Simulation summary

| Compound | Space group | System | Theory | Remark | Result | expt. |
|---|---|---|---|---|---|---|
| CoIrMo$_{2}$Ru$_{2}$Si$_{6}$ | Fmm2 | - | PET-OMAD-S (machine-learned potential) | - | volume per atom 15.0 Å^3/atom | - |
| HgMgO$_{2}$ | R$\bar{3}$m | ε_[0001] = -1.2%, uniaxial | rev-vdW-DF2 | - | calculated energy gap 1.92 eV | - |
| AlB$_{4}$N$_{5}$ | R3m | ε$_{biax}$ = +1% in the (0001) plane | LDA | - | calculated energy gap 3.00 eV | - |
| AuGaHgY | F$\bar{4}$3m | - | rSCAN | - | ΔH$_{f}$ -0.49 eV atom⁻¹ | - |
| NbW$_{3}$ | Immm | 8 GPa | r2SCAN | - | calculated energy gap 0.00 eV | - |
| rutile O$_{2}$Sn | P4$_{2}$/mnm | ε_[001] = +1.2%, uniaxial | r2SCAN | - | volume per atom 12.2 Å^3/atom | unstrained O2Sn (P42/mnm): volume = 11.91 Å³/atom (diffraction) |
| RbBaSbCl6 | P312 | - | LDA | doubtful: it relaxed to a cell whose proportions differ from the given one's by over 8% | average electron effective mass 0.99 m₀ | - |
| half-Heusler AsIrTi | F$\bar{4}$3m | ε$_{biax}$ = +1% in the (001) plane | LDA | - | energy relative to the unstrained structure 1.969 meV per atom; ⟨σ$_{∥}$⟩ (tension positive) 2.189 GPa | - |
| hcp Ni | P6$_{3}$/mmc | shear strain of +4.5% between the [1$\bar{1}$00] and [11$\bar{2}$0] directions | HSE06 | doubtful: the cell isn't fully relaxed | net magnetization 0.90 μB per atom | unstrained Ni (fcc, Fm-3m): saturation moment per atom = 0.6 μB |
| C$_{3}$Nb$_{2}$Ti$_{2}$ | R3m | in the Nb$_{2}$V$_{2}$C$_{3}$ lattice | r2SCAN+rVV10+SOC | - | near-Fermi-level density of states (DOS, window half-width ≈ 0.2 eV) 0.406 states/eV per atom | - |
| ZrMo2O8 | Pmn21 | +2% uniaxial strain along [010] | optB88-vdW | - | calculated energy gap 3.16 eV | - |
| Hf3TiIr4 | Imm2 | -1.5% biaxial strain in the (100) plane | r2SCAN | - | near-Fermi-level density of states (DOS, window half-width ≈ 0.2 eV) 0.628 states/eV per atom; energy relative to the unstrained structure 10.58 meV per atom; ⟨σ$_{∥}$⟩ (tension positive) -6.723 GPa | - |
| Nb$_{2}$Ta$_{2}$W | I4mm | - | PET-OMat-S (machine-learned potential) | - | B$_{0}$ 196 GPa | - |
| Au$_{3}$Ba$_{8}$Cu | C2/m | - | PBEsol | - | volume per atom 38.7 Å^3/atom | - |
| Al$_{6}$RhTi | P4/mmm | - | PET-OMAD-S (machine-learned potential) | without LO-TO splitting | maximum zone-center phonon frequency (no LO-TO splitting) 354 cm⁻¹ | - |
| Fe$_{2}$Pt | Fm$\bar{3}$m | - | HSE12s | - | calculated energy gap 0.00 eV | - |
| Ba2LaTaO6 | C2/m | -1% biaxial strain in the (001) plane | PBEsol | - | volume per atom 15.7 Å^3/atom | - |
| Ba$_{6}$Cd$_{2}$In$_{3}$Na | Immm | ε$_{biax}$ = +2% in the (010) plane | r2SCAN | - | frequency of the lowest Γ-point optical mode (negative values denote imaginary frequencies) 24.15 cm⁻¹ | - |
| Ba$_{2}$RaSe$_{3}$ | P$\bar{3}$m1 | - | r2SCAN | - | volume per atom 37.8 Å^3/atom | - |
| AlInMgO$_{4}$ | R3m | - | PBEsol | - | Debye temperature from elastic wave velocities 552.4 K | - |
| Al$_{6}$AsBN$_{6}$ | R3m | - | PBEsol | - | ΔH$_{f}$ -1.01 eV atom⁻¹ | - |
| NTi$_{3}$ | P6$_{3}$22 | - | PBEsol | without LO-TO splitting | maximum zone-center phonon frequency (no LO-TO splitting) 601 cm⁻¹ | - |
| BiCa$_{3}$I$_{2}$MgP | Pm | - | optB86b-vdW | - | calculated energy gap 0.46 eV | - |
| O$_{8}$Ta$_{2}$W | Cm | ε$_{biax}$ = +0.75% in the (001) plane | PBEsol | - | energy relative to the unstrained structure 2.532 meV per atom; ⟨σ$_{∥}$⟩ (tension positive) 3.992 GPa | - |
| BeCdSb$_{4}$Sn$_{2}$ | I$\bar{4}$2m | - | r2SCAN | - | ρ$_{calc}$ 5.608 g/cm3; nearest-neighbor distance averaged over all atoms 2.600 Å; unit-cell edge length a 6.356 Å; c lattice constant 12.40 Å; average Sb nearest-neighbor distance 2.461 Å | - |
| CdHgSTe | P3m1 | - | SevenNet-l3i5 (machine-learned potential) | - | volume per atom 31.5 Å^3/atom | - |
| BaSr2CaO4 | Cmmm | (001)-plane biaxial strain: -2.4%, cell clamped out of plane | PBEsol | - | static dielectric constant ε$_{0}$ 21.3 | - |
| Ge$_{2}$W | I4/mmm | - | r2SCAN | - | volume per atom 15.1 Å^3/atom | - |
| PbNbO3 | Pm-3m | - | HSE06 | without LO-TO splitting | maximum zone-center phonon frequency (no LO-TO splitting) 541 cm⁻¹ | - |
| LaPt$_{3}$Zn$_{2}$ | P6/mmm | - | vdW-DF-cx | - | calculated energy gap 0.00 eV | - |
| Mg$_{2}$S$_{3}$SeSn$_{2}$ | Pmm2 | - | HSE06 | - | ρ$_{calc}$ 3.309 g/cm3; nearest-neighbor distance averaged over all atoms 2.575 Å; unit-cell edge length a 4.191 Å; b 4.343 Å; c lattice constant 12.72 Å; average distance from the Sn site to its 4 nearest neighbors 2.822 Å | - |
| Cu$_{5}$SSc | P4/mmm | - | SevenNet-l3i5 (machine-learned potential) | - | B$_{0}$ 95 GPa | - |